{"compound": "orthorhombic TaTiSi2", "space_group": "Cmmm, #65", "method": "DFT-PBEsol", "remark": "without LO-TO splitting", "maximum zone-center phonon frequency (no LO-TO splitting) [cm-1]": 381}
{"compound": "trigonal Y3Al2GaO9", "space_group": "P-3m1, #164", "method": "MACE-MPA-0 (machine-learned potential)", "remark": "without LO-TO splitting", "maximum zone-center phonon frequency (no LO-TO splitting) [cm-1]": 850}
{"compound": "orthorhombic CoRh", "space_group": "Cmcm, #63", "method": "DFT-PBEsol", "remark": "not the ground state; without LO-TO splitting", "maximum zone-center phonon frequency (no LO-TO splitting) [cm-1]": 310}
{"compound": "NbMn", "space_group": "Cmmm", "method": "DFT-PBE", "remark": "without LO-TO splitting", "maximum zone-center phonon frequency (no LO-TO splitting) [cm-1]": 258}
{"compound": "rhombohedral ordered Zn0.5Hg0.5Te", "space_group": "R3m, #160", "method": "PET-OMAD-S (machine-learned potential)", "remark": "without LO-TO splitting", "maximum zone-center phonon frequency (no LO-TO splitting) [cm-1]": 174}
{"compound": "monoclinic ZrSnS4", "space_group": "P2/m, #10", "system": "at a pressure of 0.5 GPa", "method": "PET-MAD-S 1.6+D3(BJ) (machine-learned potential)", "remark": "without LO-TO splitting", "maximum zone-center phonon frequency (no LO-TO splitting) [cm-1]": 347}
{"compound": "orthorhombic AgCuAu2Sn2", "space_group": "Cmcm, #63", "method": "DFT-PBEsol", "remark": "without LO-TO splitting", "maximum zone-center phonon frequency (no LO-TO splitting) [cm-1]": 204}
{"compound": "orthorhombic MgCd2S3", "space_group": "Cmc2_1, #36", "method": "DFT-PBEsol", "remark": "without LO-TO splitting", "maximum zone-center phonon frequency (no LO-TO splitting) [cm-1]": 356}
{"compound": "monoclinic BaPI", "space_group": "Cc, #9", "system": "biaxial ε∥ = +2.4%, (010) plane", "method": "DFT-PBE", "remark": "without LO-TO splitting", "maximum zone-center phonon frequency (no LO-TO splitting) [cm-1]": 196}
{"compound": "cubic Sc3BSn", "space_group": "Pm-3m, #221", "system": "[111] axis strained by +2%, remaining dimensions unchanged", "method": "DFT-PBEsol", "remark": "without LO-TO splitting", "maximum zone-center phonon frequency (no LO-TO splitting) [cm-1]": 478}
{"compound": "stishovite (silicon(IV) oxide)", "system": "[100] axis strained uniaxially by -1.5%", "experiment": "unstrained SiO2 (P42/mnm): highest zone-centre phonon = 966.2 cm⁻¹ (Raman)", "method": "DFT-PBEsol", "remark": "without LO-TO splitting", "maximum zone-center phonon frequency (no LO-TO splitting) [cm-1]": 934}
{"compound": "trigonal ordered Mg0.5Zn0.5O", "space_group": "P3m1, #156", "system": "biaxial ε∥ = +3%, (0001) plane", "method": "DFT-PBEsol", "remark": "without LO-TO splitting", "maximum zone-center phonon frequency (no LO-TO splitting) [cm-1]": 512}